MgGaInO4 (space group R3m) / PBEsol / lattice parameter along the a axis 3.345 angstrom / cell length c 25.30 angstrom
rutile GeO2 (space group P42/mnm) / r2SCAN / lattice parameter along the a axis 4.411 angstrom / cell length c 2.870 angstrom / D_calc 6.223 g/cc / mean distance to the closest neighbouring atom 1.877 angstrom / shortest interatomic distance 1.877 angstrom [experiment: a = 4.403, c = 2.865 Å (rutile), density 6.24 g/cm³ (tetragonal)]
cesium nickel trichloride (space group P63/mmc) / PBEsol / lattice parameter along the a axis 7.100 angstrom / cell length c 5.849 angstrom [experiment: a = 7.17, c = 5.94 Å (BaNiO3 type)]
marshite (copper iodide), Te at the I position, sublattice concentration 1/16 / PBE / lattice parameter along the a axis 6.101 angstrom / average nearest-neighbor distance at the 4-coordinate dopant site 2.502 angstrom / relative change in volume per atom -0.429 %
VNbTaN3 (space group P3m1) / r2SCAN / lattice parameter along the a axis 2.891 angstrom / cell length c 8.406 angstrom
manganese ditelluride (space group Pa-3), Bi at the Te position, sublattice concentration 1/16 / PBEsol (remark: not the ground state) / lattice parameter along the a axis 6.537 angstrom / average nearest-neighbor distance at the 4-coordinate dopant site 2.840 angstrom / relative change in volume per atom 12.21 %
La2Co3 (space group Cmce) / PBEsol / lattice parameter along the a axis 4.710 angstrom / cell length b 10.12 angstrom / cell length c 7.588 angstrom [experiment: a = 4.853, b = 10.35, c = 7.801 Å (on the paper's own axes)]
MoW3Te8 (space group Pmm2), Bi at the Te position (site 3 of 4), sublattice concentration 1/16 / r2SCAN+D3(BJ) / lattice parameter along the a axis 3.539 angstrom / cell length b 14.21 angstrom / cell length c 6.099 angstrom / average nearest-neighbor distance at the 3-coordinate dopant site 2.860 angstrom / relative change in volume per atom 0.288 %